DFT results

Compound, Space group, Case, measured, Method, Remark, Result
Pd2Ni, C2/m, -, -, LDA, -, D(E) averaged from about 0.2 eV below to about 0.2 eV above E_F 1.677 states/eV per atom; spin polarisation in the vicinity of the Fermi level -61.72 %; highest spin moment of any atom 0.833 μB
SbAs3Se8, Cm, -, -, r²SCAN, doubtful: it includes the strain energy of another functional's geometry, E_form -0.1 eV per atom
K2Ag2GeS4(001) surface, Fddd, 10.4 Å slab, -, r²SCAN, -, EA 2.5 eV
Ti2ZrNi4Si4, Immm, -, -, PBEsol, -, Debye temperature from elastic constants 603.4 K
Ti3Cu4, I4/mmm, -, "ordered moment = 0.17 μB (single crystal, for Ti, 5 K, single-crystal neutron diffraction)", HSE06, -, D(E) averaged from about 0.4 eV below to about 0.4 eV above E_F 0.314 states/eV per atom; spin polarisation in the vicinity of the Fermi level -5.75 %; highest spin moment of any atom 0.530 μB
Cd5SSe2Te2, Cm, -, -, Stillinger-Weber (force field), without LO-TO splitting, highest Γ-point phonon frequency 351 cm^-1
Al2PSb(11-20) surface, R3m, 10.3 Å slab, -, HSE06, -, mean nearest-neighbour distance 2.455 Å; film thickness measured between the outermost atomic centers 9.317 Å; minimum interatomic distance 2.303 Å
Pt4CuAl3, Fmmm, -, -, r2SCAN+SOC, doubtful: it includes the strain energy of another functional's geometry, E_form -0.9 eV per atom
HfZr3C2, P-3m1, "N substituting for C (next to 6 Zr), 1 in 12", -, PET-OMAD-S (machine-learned potential), -, ΔE_sub -2.2 eV
Cr2Cu2SbS6, C2/m, -, -, PBEsol, -, bulk modulus B 60 GPa
NiCdF6, R-3, "neutral Ni vacancy, calculated in a cell of 32 atoms", -, r²SCAN, -, computed maximum gap around the Fermi energy 1.681 eV; computed E_LUMO − E_HOMO 1.681 eV
ZrSc3Co8Al4, Pm-3m, -, -, MACE-MPA-0 (machine-learned potential), -, mean atomic volume 14 Å³/atom
CsO3, P21/c, -, -, MACE-MPA-0 (machine-learned potential), -, mean atomic volume 23 Å³/atom
Hf2Zr2NbS10, P-3m1, "neutral Hf vacancy, 45-atom cell, from the pure elements", -, rVV10, "doubtful: the cells may differ in a second way, such as a distortion that only some of them made, so their differences needn't come from the stated change", energy of formation 7.1 eV
TiMo2NbC4(010) surface, C2/m, 6.1 Å slab, -, r2SCAN+SOC, -, work function 4.0 eV
SnGeTe2, R3m, "two-dimensional structure, 1L nanosheet", -, r2SCAN+rVV10, -, mean nearest-neighbour distance 2.847 Å; height difference Δz between the highest and lowest atoms 5.463 Å; unit-cell parameter a 4.122 Å
ZrNiGe(010) surface, Pnma, 7.7 Å slab, -, OFR2, -, work function 4.2 eV
SrZrO3(001) surface, C2/c, 8.3 Å slab, -, HSE06, -, ionisation energy 6.8 eV
Ca2PtAl3, P63/mmc, "neutral Al vacancy, 36-atom supercell, referenced to the pure elements", -, PET-OMAD-S (machine-learned potential), -, energy of formation 1.8 eV
Mo6GaSi, Pm-3, "Mo-site Nb, substitution level 1/24", -, HSE06, doubtful: it includes the strain energy of another functional's geometry, ΔE_sub -0.4 eV
Zr6GeBi2, P-62m, "(10-10) surface, 6.6 Å film", -, r²SCAN, "doubtful: the average over energy may be far from the value at the Fermi level itself, and can even change the other way", D(E) averaged from about 0.2 eV below to about 0.2 eV above E_F 0.950 states/eV per atom
Ba2Pt3PdGa4, C222, -, -, PBEsol, -, unit-cell parameter a 6.297 Å; lattice parameter b 6.346 Å; cell length c 10.23 Å
CsCl-type RhAl, -, "Al-site Mo, substitution level 1/16", -, PBEsol, doubtful, M_tot per cell 1.913 μB
La5FeAg2, -, "(010) film, about 12 Å thick (on the ordered crystal's own axes), with Y for the outermost La", -, vdW-DF3-opt1, -, D(E) averaged from about 0.2 eV below to about 0.2 eV above E_F 1.082 states/eV per atom